Simulation summary

formula	space group	case	measured	theory	remark	result
CaZr2O5	Cmcm	(1 1 0)-oriented surface, against: GaAs	-	HSE06, as a correction to r2SCAN	-	ionisation energy by HSE06 6.95 eV; electron affinity by HSE06 0.97 eV
Fe2Cr4O15	C2	(2 0 1)-oriented surface	-	HSE06, as a correction to r2SCAN+U+rVV10	-	ionisation energy by HSE06 9.39 eV; electron affinity by HSE06 6.49 eV
K3SbTe3	R3m	(11-20)-oriented surface	-	HSE06, as a correction to r2SCAN+rVV10	-	ionisation energy by HSE06 3.51 eV; electron affinity by HSE06 at the most stable face 2.06 eV
Cs2MgGeSe4	I-42m	(1 1 0)-oriented surface	-	HSE06, as a correction to r2SCAN+rVV10	-	ionisation energy by HSE06 3.62 eV; electron affinity by HSE06 at the most stable face 0.62 eV
PbCd7Cl12F6	P312	(0001)-oriented surface	-	HSE06, as a correction to r2SCAN+rVV10	-	ionisation energy by HSE06 8.77 eV; electron affinity by HSE06 at the most stable face 5.77 eV
Mg2ScTaO6	R3	(11-20)-oriented surface, against: GaAs	-	HSE06, as a correction to r2SCAN	-	ionisation energy by HSE06 8.15 eV; electron affinity by HSE06 2.04 eV
InGaO2(OH)2	P21/m	(1 0 0)-oriented surface	-	HSE06, as a correction to r2SCAN+rVV10	-	ionisation energy by HSE06 8.43 eV; electron affinity by HSE06 at the most stable face 3.96 eV
ReSbSiO8	C2221	(0 1 0)-oriented surface	-	HSE06, as a correction to r2SCAN+rVV10	-	ionisation energy by HSE06 9.20 eV; electron affinity by HSE06 at the most stable face 5.16 eV
WS2 (tungsten(IV) sulfide)	R3m	(0001)-oriented surface	WS2 (R3m): ionisation energy 5.74 eV (film, 1 layer)	HSE06, as a correction to r2SCAN+rVV10	-	ionisation energy by HSE06 5.20 eV; electron affinity by HSE06 at the most stable face 3.88 eV
ZrW2O8 (zirconium tungstate)	P-1	(0 0 1)-oriented surface	-	HSE06, as a correction to r2SCAN+rVV10	-	ionisation energy by HSE06 9.77 eV; electron affinity by HSE06 7.22 eV
TlGaO2(OH)F·H2O	Cmc21	(0 1 0)-oriented surface	-	HSE06, as a correction to r2SCAN+rVV10	the crystal distorts in a learned potential	ionisation energy by HSE06 5.52 eV; electron affinity by HSE06 at the most stable face 3.23 eV
NiTiF8	P-421m	(0 0 1)-oriented surface	-	HSE06, as a correction to r2SCAN+rVV10	-	ionisation energy by HSE06 11.42 eV; electron affinity by HSE06 8.00 eV
BaSrZnTeO6	P42/nnm	(1 1 1)-oriented surface	-	HSE06, as a correction to r2SCAN+rVV10	-	ionisation energy by HSE06 5.86 eV; electron affinity by HSE06 2.85 eV
Cd4TiO2F8	P4/nmm	(0 0 1)-oriented surface	-	HSE06, as a correction to r2SCAN+rVV10	-	ionisation energy by HSE06 8.78 eV; electron affinity by HSE06 at the most stable face 5.85 eV
K3DySc2O6	P63/mcm	(10-10)-oriented surface	-	HSE06, as a correction to r2SCAN	4f levels left out	ionisation energy by HSE06 4.08 eV; electron affinity by HSE06 -1.42 eV
Li2Mg(CO3)2·2H2O	P21/c	(100) surface	-	HSE06, as a correction to r2SCAN+rVV10	-	ionisation energy by HSE06 6.94 eV; electron affinity by HSE06 0.11 eV